Computed values

- BaSr2Ge3O9 [P4/mmm]: MACE-MPA-0 (machine-learned potential) V/N 12 Å³ per atom
- PbLi$_2$Sb$_2$O$_7$ [I4/mmm]: GGA-PBEsol V/N 12 Å³ per atom
- 2H-aluminum phosphide: LDA V/N 20 Å³ per atom
- Cu [Fm-3m], +1.6% uniaxial strain along [110]: EAM (force field) V/N 12 Å³ per atom [measured: unstrained Cu (Fm-3m): volume 11.58 Å³/atom (diffraction)]
- CoRuSi$_4$ [P4/mmm]: GGA-PBE V/N 14 Å³ per atom
- Li3Fe4NiO8 [C2/m]: PBE+U V/N 9 Å³ per atom
- ordered InP$_{0.5}$As$_{0.25}$Sb$_{0.25}$ [R3m], +1.6% biaxial strain parallel to (0001): GGA-PBE V/N 30 Å³ per atom
- alpha-lithium nitride, -1% biaxial strain parallel to (0001): SevenNet-l3i5+D3(BJ) (machine-learned potential) V/N 10 Å³ per atom [measured: unstrained Li3N (P6/mmm): volume 11.36 Å³/atom (diffraction)]
- HfTi3O8 [C2/m], +3.6% biaxial strain in the (001) plane: GGA-PBEsol V/N 11 Å³ per atom
- Y3Sc2InN6 [Cm]: GGA-PBEsol V/N 13 Å³ per atom
- simple cubic antimony: PET-MAD-S 1.6 (machine-learned potential) V/N 29 Å³ per atom [measured: volume 31.55 Å³/atom (diffraction)]
- L12 Ni$_3$Mn, under uniaxial strain of +1% in the [111] direction: MEAM (force field) V/N 11 Å³ per atom [measured: unstrained Ni3Mn (Pm-3m): volume 11.60 Å³/atom (diffraction)]
- ordered EuS$_{0.5}$Te$_{0.5}$ [R$\bar{3}$m]: PET-OMat-S (machine-learned potential) V/N 30 Å³ per atom
- Mo$_3$NbTa$_4$C$_4$ [Pm]: GGA-PBEsol V/N 13 Å³ per atom
- ordered Sn$_{0.5}$Ge$_{0.5}$O$_2$ [I4$_1$/a]: optB88-vdW V/N 11 Å³ per atom
- InGaAl2N4 [I-4]: optB86b-vdW V/N 12 Å³ per atom